First-principles data

1. BaAs2O6 (C2/c): r2SCAN+rVV10 formation enthalpy -1.96 eV per atom
2. Y4Si3 (I-43d): r2SCAN meta-GGA formation enthalpy -0.83 eV per atom
3. La6Ir3Ga (Amm2): r2SCAN meta-GGA formation enthalpy -0.62 eV per atom
4. AgAsO3 (R-3): r2SCAN meta-GGA formation enthalpy -0.99 eV per atom
5. copper germanium selenide (Cc): r2SCAN meta-GGA formation enthalpy -0.29 eV per atom; vs measured: formation enthalpy = -173.9 kJ/mol (powder, 298 K, EMF with a solid Cu+ electrolyte)
6. Ag2SiTe3 (Imm2): r2SCAN+rVV10 formation enthalpy -0.04 eV per atom
7. HfTaSe4 (C2/m): r2SCAN meta-GGA formation enthalpy -1.20 eV per atom
8. La6CoPb2 (Amm2): r2SCAN meta-GGA formation enthalpy -0.43 eV per atom